Computed values

Within GFN1-xTB (tight binding), monoclinic ScB7N8 (space group Cm) (+2% strain applied along the [010] axis) is found to have a volume per atom of 9.2 A^3/atom.
Experiment gives unstrained BaSe3 (P-421m) a volume of 28.15 Å³/atom (diffraction). Within PET-OMAD-S (machine-learned potential), tetragonal BaSe3 (barium triselenide) (space group P-421m) (+2.25% equibiaxial strain in (001)) is found to have a volume per atom of 27.8 A^3/atom.
Within PBE+U, monoclinic LiFeGe2O6 (space group C2/c) is found to have a net spin moment of 0.00 μ_B/atom.
Within PBE, tetragonal MnFe2Pt9 (space group P4/mmm) is found to have a ΔH_f of -0.25 eV/atom.